First-principles data

| Crystal | Symmetry | System | measured | Theory | Remark | Result |
|---|---|---|---|---|---|---|
| tetragonal InBi | P4/nmm | (001) in-plane biaxial strain of +2.4%, no out-of-plane cell relaxation | - | PBEsol | without LO-TO splitting | highest zone-center phonon frequency 108 cm⁻¹ |
| tetragonal In₃Al₂P₅ | I4̄m2 | - | - | PBEsol | doubtful | mean electronic relative permittivity 9.855; mean lattice thermal conductivity at 300 K 24.10 W/(m K); lattice thermal conductivity across the c axis at 300 K 28.75 W/(m K); mean lattice thermal conductivity at 300 K with a single isotope of each element 24.16 W/(m K); long-wavelength refractive index (mean over directions) 3.139 |
| hexagonal KAgF₂ | P6₃/mmc | (112̄0) in-plane biaxial strain of +3% | - | HSE06 | - | computed band gap 3.58 eV |
| cubic GaVO₄ | Fd3̄m | - | - | r2SCAN+D3(BJ)-ATM | without LO-TO splitting | highest zone-center phonon frequency 996 cm⁻¹ |
| orthorhombic KCuO | Cmcm | - | - | PBEsol | - | shear modulus (Hill average) 10.02 GPa; Young's modulus (Hill average) 26.92 GPa; Poisson's ratio (Hill average) 0.344; longitudinal speed of sound in a polycrystal 3.670 km/s; transverse speed of sound in a polycrystal 1.792 km/s |
| monoclinic MgCdHg₂SeTe₃ | Cm | - | - | r2SCAN | - | volume 33.4 Å³ per atom |
| tetragonal BaS₃ | P4̄2₁m | (001) in-plane biaxial strain of +1.5% | BaS3 (P-421m): optical gap 2.6 eV (give or take 0.1, at room temperature, from a Tauc plot of transmittance, on a polycrystalline film) | HSE06 | - | computed smallest direct gap 2.489 eV; energy relative to the unstrained cell 2.595 meV/atom; mean in-plane stress, positive in tension 1.173 GPa |
| orthorhombic Fe₂CoNi | F222 | - | - | PBEsol+DMFT | - | largest lasting moment of a d shell in the paramagnet 1.720 μB; largest instantaneous moment of a d shell 2.341 μB; mass enhancement of the quasiparticles 3.209 |
| cubic Rb₂SeCl₆ | Fm3̄m | - | - | HSE06+BSE | - | binding energy of the lowest direct exciton 1.031 eV; energy of the lowest bright exciton 2.718 eV |
| MoS3 | Imma | - | - | r2SCAN | - | volume 19.3 Å³ per atom |
| hexagonal Ni₂Cu₃Al₃ | P6̄2m | - | - | PBEsol | - | resistivity at 300 K 7.7 μΩ cm |
| monoclinic Ta₂Mn | P2₁/m | - | - | r2SCAN | - | density of states within about 0.2 eV of the Fermi level 0.832 states/eV per atom |